formula, space group, case, functional, result, measured
Ga2GeO5, Pnnm, temperature: 300, hybrid DFT (HSE06), "lattice thermal conductivity along the most conductive direction at 300 K from the Boltzmann transport equation with HSE06 5.30 W/m-K; average isotopically pure lattice thermal conductivity at 300 K (BTE, HSE06) 4.33 W/m-K; Γ_4ph/Γ_total of heat-carrying modes (300 K, BTE, HSE06) 12.7 %; thermal-conductivity-weighted median phonon mean free path at 300 K from HSE06 BTE calculations 35.3 nm; κph(300 K) along a from HSE06 Boltzmann transport calculations 3.08 W/m-K; HSE06 phonon thermal conductivity in the b direction at 300 K from Boltzmann transport theory 4.52 W/m-K", -
Cs2Ce2Te5, Cmce, -, r2SCAN+rVV10, average volume per atom 38.0 Å^3/atom, -
ordered Hf0.5Zr1.5N, P-3m1, -, DFT (r2SCAN), shear modulus μ 82 GPa; Young modulus 210 GPa, -
Y3InO6, Pnnm, -, DFT (r2SCAN), "κ_lat along the a axis at 300 K from the phonon Boltzmann equation in r2SCAN 1.99 W/m-K; BTE-calculated b-direction phonon thermal conductivity κph at 300 K in r2SCAN 2.37 W/m-K; r2SCAN BTE lattice thermal conductivity along c at 300 K 7.23 W/m-K; r2SCAN BTE mean free path Λ50 at 50% thermal conductivity accumulation at 300 K 7.2 nm; isotopically pure average lattice thermal conductivity at 300 K (r2SCAN, BTE) 3.87 W/m-K; relative weight of four-phonon processes in the scattering of heat-conducting phonons at 300 K (r2SCAN Boltzmann transport) 10.0 %", -
Sr9Cu2Zn4O14, C2/m, -, "HSE06, on the structure from r2SCAN", HSE06 electronic dielectric constant 3.60, -
GeTe, Cmcm, -, r2SCAN+D4, shear modulus μ 15 GPa; Young modulus 38 GPa, "GeTe (R3m): shear modulus = 23.4 GPa (ultrasonic pulse-echo time of flight); GeTe (rhombohedral, R3m): Young's modulus = 58.5 GPa (ceramic, 300 K, derived from ultrasonic sound velocities)"
YPdGe2, Immm, -, DFT (r2SCAN), calculated electronic band gap 0.00 eV, -
LiGe2Te3, C2/m, -, r2SCAN+rVV10, bulk modulus 25 GPa, -
TmZnGe, P63/mmc, -, DFT (r2SCAN), "electrical resistivity due to phonon scattering at 300 K in the direction of highest conductivity, calculated with r²SCAN 21.68 μΩ cm", -
Ba6SnO2(11-2) surface, C2/m, -, r2SCAN+rVV10, vacuum work function 2.31 eV, -
Na5ReO6, C2/m, -, "a photodiode's simulation (drift-diffusion, with HSE06's gap and AMSET on r2SCAN's bands)", photodiode f_3dB 0.17 GHz; efficiency-bandwidth product 0.17 GHz; saturation current density J_sat 13.0 A/cm²; quantum efficiency η at λ = 248 nm 100 %, -
Fe14CoGe, Cmmm, -, DFT (r2SCAN), shear modulus μ 75 GPa; Young modulus 196 GPa, -
CaZrN2, R-3m, -, r2SCANh, magnetization M 0.00 Bohr magnetons per atom, -
Ca3(BO3)2, R-3c, temperature: 60, DFT (r2SCAN), r2SCAN BTE lattice thermal conductivity along c at 60 K 8.39 W/m-K, -
Zn2AlO2N, Cmc21, -, Boltzmann equation in r2SCAN, "off-diagonal share of κ_lat at 300 K with the r2SCAN meta-GGA 0.74 %; κph anisotropy ratio (max/min, 300 K, r2SCAN-BTE) 1.13; lattice contribution to the thermal conductivity along the least conducting axis at 300 K, calculated by solving the BTE with the r²SCAN functional 23.57 W/m-K; r2SCAN average phonon linewidth-to-frequency ratio at 300 K 1.0 %; κl,avg (300 K, phonon BTE, r2SCAN) 25.53 W/m-K", -
MgTe, Fm-3m, -, Boltzmann equation in the hybrid HSE06, HSE06-BTE average phonon linewidth normalized by frequency at 300 K 9.00 %, -